[r2SCAN] monoclinic barium diazide (space group P2_1/m): unit-cell parameter a = 5.450 Å, lattice parameter b = 4.390 Å, lattice constant c = 9.631 Å [experiment: a = 5.448, b = 4.399, c = 9.613 Å (single crystal, single-crystal X-ray diffraction, on the paper's own axes)]
[r2SCAN] CoPSe (space group Pca21) (remark: doubtful): directionally averaged hole effective mass (harmonic mean) = 0.454 m_e
[r2SCAN] HfNAt, C substituting for N in a sheet, 1 in 8: unit-cell parameter a = 3.702 Å, lattice parameter b = 4.172 Å, geometric thickness (center to center of the outermost atoms) = 6.521 Å, ⟨d⟩ from the doped site to its 4 NNs = 2.137 Å, change in the in-plane area per atom = -0.297 %
[HSE06] MnSbTe, neutral Mn vacancy in a sheet, 36-atom cell: N(E) within ~0.4 eV of EF = 0.399 states/eV per atom, DOS spin polarization near EF = 5.28 %, net spin magnetization integrated over the cell = 33.73 μ_B, largest local magnetic moment (spin contribution) = 3.700 μ_B
[r2SCAN] trigonal Al21Si2P10As9 (space group P3), long dopant–dopant distance: computed largest energy gap near the Fermi level = 1.577 eV, computed E_gap (HOMO-LUMO) = 0.000 eV
[MS0] Ba2GaSnAs (space group P21/m), (010) surface, 9.2 Å film: E_vac − E_VBM = 3.16 eV
[r2SCAN] tetragonal Sc4AuGa3(1 1 0) (space group P4/mmm), film 11.8 angstroms in thickness: mean distance to the closest neighbouring atom = 2.862 Å, separation of the film's two opposite outermost atomic planes = 9.839 Å, shortest interatomic distance = 2.753 Å
[PBEsol] tetragonal GdZnAsO(1 0 0) (space group P4/nmm), film 5.9 angstroms in thickness: mean distance to the closest neighbouring atom = 2.302 Å, separation of the film's two opposite outermost atomic planes = 4.402 Å, shortest interatomic distance = 2.143 Å